Calculated properties

rhombohedral PbZnSeTe [R3m] was studied in vdW-DF, where its cell volume per atom equals 32.4 A^3/atom.
monoclinic ordered PbSe<sub>0.6</sub>Te<sub>0.4</sub> [C2/m] was studied in PET-OMat-S (machine-learned potential), where its cell volume per atom equals 32.1 A^3/atom.
tetragonal iron trigallide [P4<sub>2</sub>/mnm] was studied in r2SCAN, where its cell volume per atom equals 15.5 A^3/atom. In experiments on it, the volume is 16.12 Å³/atom (diffraction).
rhombohedral Ti<sub>4</sub>Cr<sub>2</sub>AlSn [R-3m] was studied in PBE, where its cell volume per atom equals 15.7 A^3/atom.
cubic TiV<sub>4</sub>Mo [F-43m] (+1.6% uniaxial strain along [001]) was studied in CHGNet 0.3.0 (machine-learned potential), where its cell volume per atom equals 14.4 A^3/atom.
Within PET-MAD-S 1.6+D3(BJ) (machine-learned potential), As2S3 [C2/m] (remark: doubtful: it relaxed to a cell whose proportions differ from the given one's by over 8%) is found to have a cell volume per atom of 22.4 A^3/atom. Experimentally, As2S3 (P21/c) has a volume of 23.14 Å³/atom (diffraction).
Within PET-OMat-S (machine-learned potential), YLu2ScO6 [R3] (+1% biaxial strain in the (11-20) plane) is found to have a cell volume per atom of 14.4 A^3/atom.
Within PBEsol, rhombohedral InGa<sub>2</sub>AlAs<sub>4</sub> [R3m] is found to have a cell volume per atom of 24.1 A^3/atom.